Computed values

PBE+D3 gives sellaite (MgF₂) (biaxial ε_∥ = -2.4%, (001) plane) an average volume per atom of 11.1 A^3/atom. When unstrained MgF2 (P42/mnm) is measured, the volume is 10.73 Å³/atom (diffraction).

HSE06@PBE predicts that monoclinic ordered Sn₀.₅Si₀.₅O₂ (space group C2, no. 5) (biaxial ε_∥ = -1.2%, (010) plane) has a calculated energy band gap of 4.20 eV.

PBE predicts that rock-salt HfC (space group Fm3̄m, no. 225) has an average volume per atom of 12.6 A^3/atom.

LDA predicts that hexagonal Li1 Pt2 Sn1 (space group P6₃/mmc, no. 194) ((0001) biaxial strain, ε_∥ = +1.5%, ε_⊥ = 0) (remark: doubtful) has a DOS near E_F (about ±0.2 eV) of 0.398 states/eV per atom.